Calculated properties

At the GGA-PBEsol level, WGeTi (I4mm, No. 107) shows a bulk modulus of 198 GPa. According to GGA-PBEsol, ordered Ge₀.₂₅Si₀.₇₅ (P-4m2, No. 115) (biaxially strained by -0.8% in the (001) plane) has a bulk modulus of 92 GPa. At the GGA-PBEsol level, Sc₃YN (Pm-3m, No. 221) shows a bulk modulus of 83 GPa. According to GGA-PBE, ordered Mg₀.₅Zn₀.₅O (P4/mmm, No. 123) has a bulk modulus of 159 GPa. According to DFT-LDA, fluorite-type barium chloride has a bulk modulus of 39 GPa. When BaCl2 (Pnma) is measured, the bulk modulus is 47.2 GPa. According to GGA-PBEsol, AlB₂N₂P (P3m1, No. 156) has a bulk modulus of 201 GPa. According to GGA-PBEsol, BN (F-43m) (at 2 GPa) has a bulk modulus of 393 GPa. In experiments on BN (cubic, F-43m) at ambient pressure, the bulk modulus is 369 GPa. According to DFT-LDA, Li2CuPb (F-43m) has a bulk modulus of 60 GPa. According to GGA-PBEsol, anatase-type zirconia has a bulk modulus of 184 GPa. Experiment gives ZrO2 (P21/c) a bulk modulus of 159 GPa (powder, 298 K, synchrotron X-ray diffraction under hydrostatic pressure). According to PET-OMAD-S (machine-learned potential), B1 lithium chloride (under an applied pressure of 2.5 GPa) has a bulk modulus of 43 GPa. As measured, LiCl (NaCl type, Fm-3m) at ambient pressure has a bulk modulus of 31.5 GPa (mean cation polyhedral modulus, equals crystal's by symmetry). At the PET-OMAD-S (machine-learned potential) level, indium phosphide shows a bulk modulus of 63 GPa. Measurements on it find a bulk modulus of 71 GPa (cubic). At the DFT-LDA level, Pb₂SnSTe₂ (P-3m1, No. 164) shows a bulk modulus of 54 GPa. At the GGA-PBEsol level, ordered KLiTe₀.₅S₀.₅ (Imma, No. 74) shows a bulk modulus of 22 GPa. At the PET-OMAD-S (machine-learned potential) level, B2 IrAl shows a bulk modulus of 227 GPa. According to GGA-PBEsol, Au₂CuAl (I-4m2, No. 119) has a bulk modulus of 160 GPa. According to DFT-LDA, In₂AlAs₃ (P-3m1, No. 164) has a bulk modulus of 81 GPa. At the PET-OMAD-S (machine-learned potential) level, ScYN₂ (R3m, No. 160) shows a bulk modulus of 126 GPa. According to GGA-PBEsol, sinoite (disilicon dinitride oxide) (under an applied pressure of 4 GPa) has a bulk modulus of 107 GPa. At the PET-OMAD-S (machine-learned potential) level, rocksalt lithium hydride shows a bulk modulus of 37 GPa. In experiments on it, the bulk modulus is 36 GPa (NaCl). According to r²SCAN, B2 RuGa (Pm-3m) has a bulk modulus of 227 GPa. At the r²SCAN level, ordered Hf₀.₅Zr₁.₅AlC (P3m1, No. 156) shows a bulk modulus of 134 GPa. At the PET-OMAD-S (machine-learned potential) level, alpha-tin telluride shows a bulk modulus of 43 GPa. In experiments on SnTe (rock-salt, Fm-3m), the bulk modulus is 42 GPa. According to GGA-PBEsol, Ruddlesden-Popper barium orthostannate has a bulk modulus of 110 GPa. At the PET-OMAD-S (machine-learned potential) level, K3LiI4 (Pm-3m) shows a bulk modulus of 14 GPa.